First-principles data

Calculations on perovskite potassium nickel trifluoride with PBE0 yield a spin moment of Ni of 1.75 μB. As measured, it has an ordered moment of 1.9 μB (perovskite, for Ni, neutron diffraction).

Calculations on α-NiS [P63/mmc] with rev-vdW-DF2 yield a spin moment of Ni of 0.00 μB. In experiments on NiS (P63/mmc), the ordered moment is 1.5 μB (B8 (NiAs type), for Ni, at 0 K).

Calculations on monoclinic nickel(II) tungstate with r2SCAN+rVV10 yield a spin moment of Ni of 1.63 μB. In the lab, NiWO4 (P2/c) shows an ordered moment of 2.25 μB (for Ni, by neutron diffraction, on a single crystal).

Calculations on rutile nickel(II) fluoride [P4₂/mnm, tetragonal] with BEEF-vdW yield a spin moment of Ni of 1.65 μB. Experimentally, it has an ordered moment of 2 μB (tetragonal, for Ni, 23 K).

Calculations on Ni₃TeO₆ (nickel orthotellurate) [R3, rhombohedral] with LDA yield a spin moment of Ni of 1.36 μB. Experimentally, Ni3TeO6 (R3) has an ordered moment of 2.03 μB (for Ni, neutron powder diffraction).

With r2SCAN+U, we obtain for ilmenite NiTiO3 [R-3] a spin moment of Ni of 1.69 μB. Measurements on NiTiO3 (R-3) find an ordered moment of 2.25 μB (powder, for Ni, neutron diffraction).

With optB86b-vdW, we obtain for gamma′-trinickel aluminide [Pm3̄m, cubic] a spin moment of Ni of 0.26 μB. In experiments on it, the ordered moment is 0.075 μB (cubic Cu3Au type (L1_2), for Ni, magnetisation).

With optB86b-vdW, we obtain for the lanthanum nickel boride LaNi₁₂B₆ [Cmc2₁, orthorhombic] a spin moment of Ni of 0.00 μB.

Calculations on Heusler Ni₂TiGa with PBE+D3 yield a spin moment of Ni of 0.00 μB and a spin moment of Ti of 0.00 μB.

Calculations on Ni3S4 [Fd-3m] with r2SCAN yield a spin moment of Ni of 0.56 μB.

With r2SCANh, we obtain for the magnesium nickel carbide MgNi₃C [Pm3̄m, cubic] a spin moment of Ni of 0.26 μB.

With optB88-vdW, we obtain for O'3-NaNiO2 [C2/m] a spin moment of Ni of 0.70 μB. Measurements on NaNiO2 (C2/m) find an ordered moment of 1 μB (monoclinic Jahn-Teller distorted layered structure, powder, for Ni, neutron diffraction).

Calculations on gamma-nickel with HSE06+D3 yield a spin moment of Ni of 0.95 μB. Experimentally, it has an ordered moment of 0.62 μB (for Ni, neutron scattering).

With r2SCAN, we obtain for NiPS₃ (nickel thiophosphate) [C2/m, monoclinic] a spin moment of Ni of 1.40 μB. When it is measured, the ordered moment is 1.05 μB (monoclinic layered honeycomb, for Ni, quoted from earlier experiment).

With revPBE+D3, we obtain for Ni2TiAl [Fm-3m] a spin moment of Ni of 0.00 μB.

Calculations on CaCu5-type lanthanum pentanickel with B3LYP yield a spin moment of Ni of 0.64 μB.

Calculations on Heusler Ni₂ZrAl with rev-vdW-DF2 yield a spin moment of Ni of 0.00 μB.

Calculations on NiCr2O4 [Fd-3m] with vdW-DF2 yield a spin moment of Ni of 1.31 μB and a spin moment of Cr of 2.34 μB. When NiCr2O4 (Fddd) is measured, the ordered moment is 1.83 μB (for Ni, 2 K, neutron powder diffraction) and the ordered moment is 1.49 μB (for Cr, 2 K, neutron powder diffraction).

Calculations on Heusler Ni2HfAl [Fm-3m] with vdW-DF-cx yield a spin moment of Ni of 0.00 μB.

Calculations on CdCl2-type nickel(II) iodide [R3̄m, rhombohedral] with B3LYP (remark: it relaxed far from the starting structure) yield a spin moment of Ni of 1.50 μB. In experiments on it, the ordered moment is 1.6 μB (for Ni, 4.2 K, neutron diffraction).

With PBE+U, we obtain for trirutile-type nickel tantalate a spin moment of Ni of 1.73 μB. In the lab, it shows an ordered moment of 1.6 μB (for Ni, 1.5 K, neutron powder diffraction).

With AM05, we obtain for LiNiPO₄ (lithium nickel phosphate) [Pnma, orthorhombic] a spin moment of Ni of 1.50 μB. As measured, it has an ordered moment of 2.2 μB (olivine, for Ni).

Calculations on 6H-B Ba₃NiSb₂O₉ with BLYP yield a spin moment of Ni of 1.46 μB.

With B3LYP, we obtain for inverse spinel NFO [Imma, orthorhombic] a spin moment of Ni of 1.63 μB and a spin moment of Fe of 3.94 μB. As measured, NiFe2O4 (Fd-3m) has an ordered moment of 2.22 μB (for Ni, octahedral site, neutron diffraction). As measured, NiFe2O4 (inverse spinel, Fd-3m) has an ordered moment of 4.86 μB (for Fe, tetrahedral A site, neutron diffraction).